First-principles data

formula	space group	system	experimental value	functional	result
orthorhombic Hf₂ZrNbO₈	Pmm2, No. 25	-	-	GGA-PBEsol	lattice constant a 3.556 Å; lattice constant b 3.556 Å; lattice constant c 10.19 Å; density 8.622 g/cm³; mean distance to the nearest neighbour 2.057 Å; shortest distance from O to its first shell of neighbours 2.038 Å
WMoTe4	P-6m2	at 4.5 GPa	-	rev-vdW-DF2	lattice constant a 3.481 Å; lattice constant c 13.46 Å; density 9.287 g/cm³; mean distance to the nearest neighbour 2.719 Å
lithium niobite (LiNbO₂)	-	-	a = 2.9, c = 10.46 Å (experimental value quoted from earlier work)	GGA-PBE	lattice constant a 2.919 Å; lattice constant c 10.52 Å; density 5.640 g/cm³; mean distance to the nearest neighbour 2.134 Å; shortest distance from Li to its first shell of neighbours 2.129 Å; longest distance from Li to its first shell of neighbours 2.129 Å
trigonal Mg₂Zn₄S₃Se₃	P3m1, No. 156	-	-	r2SCAN meta-GGA	lattice constant a 3.959 Å; lattice constant c 19.59 Å; density 4.016 g/cm³; mean distance to the nearest neighbour 2.405 Å
ZrNbO4	P-4m2	+1.5% biaxial strain in the (001) plane	-	r2SCAN meta-GGA	lattice constant a 3.629 Å; lattice constant c 5.093 Å; density 6.144 g/cm³; mean distance to the nearest neighbour 2.069 Å; shortest distance from Zr to its first shell of neighbours 2.083 Å; longest distance from Zr to its first shell of neighbours 2.083 Å
PbSi9	R3m	at 4 GPa	-	GGA-PBE	lattice constant a 3.886 Å; lattice constant c 48.30 Å; density 3.627 g/cm³; mean distance to the nearest neighbour 2.357 Å; shortest distance from Si to its first shell of neighbours 2.312 Å; longest distance from Si to its first shell of neighbours 2.632 Å
rhombohedral In₆GaSb₇	R3m, No. 160	+0.8% biaxial strain in the (0001) plane	-	GGA-PBE	lattice constant a 4.689 Å; lattice constant c 79.41 Å; density 5.307 g/cm³; mean distance to the nearest neighbour 2.843 Å; shortest distance from Ga to its first shell of neighbours 2.704 Å; longest distance from Ga to its first shell of neighbours 2.816 Å
tetragonal Mg₄ZnO₅	I4/m, No. 87	-2% biaxial strain in the (001) plane	-	GGA-PBEsol	lattice constant a 6.545 Å; lattice constant c 4.286 Å; density 4.389 g/cm³; mean distance to the nearest neighbour 2.059 Å; shortest distance from Zn to its first shell of neighbours 2.099 Å; longest distance from Zn to its first shell of neighbours 2.143 Å
trigonal In₂GaP₃	P3m1, No. 156	+1% biaxial strain in the (0001) plane	-	GGA-PBEsol	lattice constant a 4.093 Å; lattice constant c 9.905 Å; density 4.533 g/cm³; mean distance to the nearest neighbour 2.457 Å; shortest distance from P to its first shell of neighbours 2.353 Å; longest distance from P to its first shell of neighbours 2.549 Å
tetragonal NaAgCl₂	P4/mmm, No. 123	-	-	GGA-PBEsol	lattice constant a 3.892 Å; lattice constant c 5.487 Å; density 4.031 g/cm³; mean distance to the nearest neighbour 2.744 Å; shortest distance from Na to its first shell of neighbours 2.744 Å; longest distance from Na to its first shell of neighbours 2.752 Å
ZrSe2	P-3m1	+1% uniaxial strain along [1-100]	unstrained ZrSe2 (hexagonal, P-3m1): a = 3.798, c = 6.192 Å, density 5.48 g/cm³	PBE+D3(BJ)	lattice constant a 3.760 Å; lattice constant c 6.008 Å; density 5.660 g/cm³; mean distance to the nearest neighbour 2.682 Å; shortest distance from Se to its first shell of neighbours 2.682 Å; longest distance from Se to its first shell of neighbours 2.690 Å
trigonal Cu₂ClBr	P3m1, No. 156	-	-	GGA-PBEsol	lattice constant a 3.843 Å; lattice constant c 6.367 Å; density 4.943 g/cm³; mean distance to the nearest neighbour 2.321 Å